CaPbF4 (space group R-3m, no. 166) was studied in PET-MAD-S 1.6 (machine-learned potential), where its shear modulus (Hill average) equals 29.17 GPa, its Young's modulus (Hill average) equals 77.46 GPa, its elastic constant C11 equals 109.1 GPa, its elastic constant C12 equals 56.81 GPa, its elastic constant C13 equals 57.05 GPa and its elastic constant C33 equals 115.4 GPa. HfZr3O8 (space group Pmmm) was studied in hybrid DFT (HSE06), where its theoretical band gap equals 4.97 eV. Within DFT (PBE), PbCuCoFe (space group F-43m, no. 216) is found to have a mean Fermi velocity of 4.444 10⁵ m/s and a largest spin moment on one atom of 2.779 μB. HAuO2 (space group Pa-3, no. 205) was studied in PET-OMat-S (machine-learned potential), where its volume equals 9.7 Å³ per atom. rocksalt titanium mononitride (uniaxial [110] strain of +1%) was studied in DFT (r2SCAN), where its volume equals 9.6 Å³ per atom. Experimentally, unstrained TiN (Fm-3m) has a volume of 9.49 Å³/atom (diffraction). magnesium germanium nitride (space group P2_1/c, no. 14) (+2% isotropic strain within the (010) plane) was studied in DFT (PBEsol), where its longest distance from N to its first shell of neighbours equals 2.151 Å and its strain normal to the (010) plane equals -1.987 %. Within LDA (VWN), rutile GeO2 (space group P42/mnm) (started as rutile) is found to have a theoretical band gap of 1.10 eV. Experimentally, it has a band gap of 4.68 eV (rutile, 10 K, optical absorption). PdPtCo2 (space group Cmmm, no. 65) (uniaxial [001] strain of -2%) was studied in PET-OMat-S (machine-learned potential), where its volume equals 13.2 Å³ per atom.